First-principles data

With hybrid DFT (HSE06), we obtain for lithium pertechnetate [C2/c] a computed energy gap of 4.5 eV.
Calculations on CuSrTeF [P4/nmm] with DD-r2SCANH with spin-orbit coupling yield an E$_g$^dir − E$_g$ (DD-r2SCANH) of 0.00 eV.
With DFT (r2SCAN), we obtain for the (110) surface of NbTc [Pm-3m] a surface energy γ of 2.9 J m⁻².
Calculations on LaSm2Nb3O12 [I41/amd] (temperature: 1200) with PET-OMat corrected by r2SCAN, by classical dynamics yield a mean linear thermal expansion coefficient from 300 to 1200 K by molecular dynamics with a DFT-corrected potential of 4.9 ×10⁻⁶ K⁻¹.
With r2SCAN+rVV10, we obtain for magnesium cadmium manganese telluride (MgCd$_2$MnTe$_4$) [Pnma] an enthalpy of formation of -0.6 eV atom⁻¹.
With PET-OMat, quasi-harmonic to first order, on a structure that the potential relaxed and DFT didn't, we obtain for UW2B6 [R-3m] an orientationally averaged coefficient of linear thermal expansion α at room temperature from a machine-learned interatomic potential of 4.2 ×10⁻⁶ K⁻¹, a MLIP-predicted mean CLTE, 300 K to 1000 K of 5.6 ×10⁻⁶ K⁻¹, a thermodynamic Grüneisen parameter at room temperature computed with a machine-learned interatomic potential of 1.35, a (∂P/∂T)_V at room temperature from a machine-learned interatomic potential of 3.67 MPa/K, a lattice thermal expansion coefficient (1/a)(da/dT) at room temperature with an ML potential of 3.6 ×10⁻⁶ K⁻¹ and a coefficient of thermal expansion in the b direction at room temperature calculated with a machine learning interatomic potential of 3.6 ×10⁻⁶ K⁻¹.
With r2SCAN+D4, we obtain for As$_4$O$_4$Cl$_{12}$ [I-4] a mass density of 2.85 g/cm^3 and a ΔE vs. competing phases of 64 meV per atom.
With DFT (r2SCAN), we obtain for thallium lanthanum copper oxide (TlLa$_2$CuO$_6$) [P2$_1$/c] a net magnetization of 0.0 Bohr magnetons per atom.
With DFT (PBE), we obtain for HB$_3$O$_5$ [P2$_1$] an average volume per atom of 7 Å3/atom.
Calculations on calcium chromium fluoride (CaCrF$_4$) [I4$_1$md] with DFT (PBE) yield a computed min. direct gap of 1.00 eV.
Calculations on nickel silicide (Ni$_{12}$Si$_7$) [R-3m] with DFT (PBE) yield an average volume per atom of 12 Å3/atom.
Calculations on potassium lanthanum tin oxide (KLaSn$_2$O$_6$) [I-42m] with r2SCAN+rVV10 yield an average volume per atom of 13 Å3/atom.
With DFT (r2SCAN), we obtain for LaPd3Pb2 [P6/mmm] a net magnetization of 0.0 Bohr magnetons per atom.
With r2SCAN+rVV10, we obtain for LuLiP$_2$Se$_6$ [P-31c] an enthalpy of formation of -0.9 eV atom⁻¹.
Calculations on potassium calcium antimonide (KCaSb) [Pnma] with DD-r2SCANH with spin-orbit coupling yield a computed energy gap of 2.8 eV.
With r2SCAN+rVV10, we obtain for LiTlO2 [R-3m] an average volume per atom of 12 Å3/atom.
As measured, MnI2 (P-3m1) has a band gap of 4.4 eV (film, 1 layer, scanning tunnelling microscopy and spectroscopy). With r2SCAN+U, we obtain for manganese diiodide [Pnnm] a computed min. direct gap of 2.91 eV.
With DFT (PBE), we obtain for NaCdAs [P4/nmm] a mass density of 4.79 g/cm^3, a ΔE vs. competing phases of 21 meV per atom, a crystal binding energy relative to isolated atoms of 1.97 eV atom⁻¹ and a N(E$_F$) of 0.00 per eV per atom.
With PBE0, we obtain for tetragonal YOF [P4/nmm] a net magnetization of 0.0 Bohr magnetons per atom.
With r2SCAN+D4, we obtain for P$_2$H$_3$Br$_3$ [P-1] an average volume per atom of 21 Å3/atom.
With DFT (r2SCAN), we obtain for calcium copper silicide (Ca$_3$CuSi$_5$) [P-62m] a shear modulus of 55 GPa and a Young's modulus of 131 GPa.
Calculations on manganese vanadium oxide (MnV$_2$O$_5$) [P-1] with PBE+U yield an enthalpy of formation of -2.4 eV atom⁻¹.
When P (Cmce) is measured, the band gap is 0.3 eV (orthorhombic layered black phosphorus, electrical measurements). With DFT (PBE), we obtain for black phosphorus (P) [Cmce] a computed min. direct gap of 0.13 eV.
With DFT (r2SCAN), we obtain for magnesium hafnium fluoride (MgHfF$_6$) [R-3] an enthalpy of formation of -4.0 eV atom⁻¹.
Calculations on CrPuO3 [Pnma] with r2SCAN+U yield an enthalpy of formation of -3.0 eV atom⁻¹.
Calculations on Hg4FeSe5 [I-4] with DFT (r2SCAN) yield an average volume per atom of 28 Å3/atom.
With DFT (r2SCAN), we obtain for LaCrN2 [P4/nmm] a mass density of 6.69 g/cm^3, a crystal binding energy relative to isolated atoms of 5.38 eV atom⁻¹ and a N(E$_F$) of 0.495 per eV per atom.
Calculations on Th$_2$HgN$_2$S$_2$ [C2/m] with r2SCAN+rVV10 yield a mass density of 8.79 g/cm^3 and a crystal binding energy relative to isolated atoms of 5.85 eV atom⁻¹.
Calculations on lanthanum manganese aluminum oxide (La$_2$MnAlO$_6$) [P2$_1$/c] with r2SCAN+U yield an enthalpy of formation of -3.3 eV atom⁻¹.
With r2SCAN+U, we obtain for CoAlO3 [R3c] a bulk elastic modulus of 263 GPa.
Calculations on mercury platinum selenide (HgPtSe$_2$) [C2/m] with r2SCAN+rVV10 yield an enthalpy of formation of -0.3 eV atom⁻¹.
With DFT (r2SCAN), we obtain for the Re-Al compound ReAl [P4/nmm] (nonmagnetic calculation) a shear modulus of 161 GPa and a Young's modulus of 394 GPa.